Simulation summary

PBE+U run on Rb₂K₂Mn₃O₆ (No. 12) finished: magnetization M = 0.8 Bohr magnetons per atom
LDA run on Cu₂MnGaSe₄ (No. 82), ε_[001] = -1%, uniaxial finished: magnetization M = 0.5 Bohr magnetons per atom
PBEsol run on MnRhNiSn (No. 216), under an applied pressure of 15 GPa finished: magnetization M = 1.0 Bohr magnetons per atom [experimental value: MnRhNiSn (L2_1 Heusler, Fm-3m) at ambient pressure: saturation moment per atom = 1.01 μB]
PBE run on Sr₂MnFeO₆ (No. 123) finished: magnetization M = 0.7 Bohr magnetons per atom
PBEsol run on cubic Sr₂NiWO₆ (No. 225), (111) in-plane biaxial strain of -2.4% finished: magnetization M = 0.2 Bohr magnetons per atom
r2SCAN run on MnCo₄Ni₃ (No. 115) finished: magnetization M = 1.6 Bohr magnetons per atom
PBE run on Ni₃Pd (No. 225) finished: magnetization M = 0.5 Bohr magnetons per atom [experimental value: Ni0.75Pd0.25 (alloy, Fm-3m): saturation moment per atom = 0.59 μB]
PBEsol run on LiLa₂FeO₆ (No. 148), (0001) in-plane biaxial strain of -1.2% finished: magnetization M = 0.3 Bohr magnetons per atom
LDA run on MoSiO₄ (No. 65) finished: magnetization M = 0.0 Bohr magnetons per atom
PBE run on Fe₂AlB₂ (No. 65) finished: magnetization M = 0.5 Bohr magnetons per atom [experimental value: net moment = 0.48 μB/atom (at 2 K, by magnetometry, on a single crystal)]
PBE+U run on Ba₂YNi₃O₇ (No. 47) finished: magnetization M = 0.4 Bohr magnetons per atom
BLYP run on AgCoO₂ (No. 123) (remark: not the ground state) finished: magnetization M = 0.8 Bohr magnetons per atom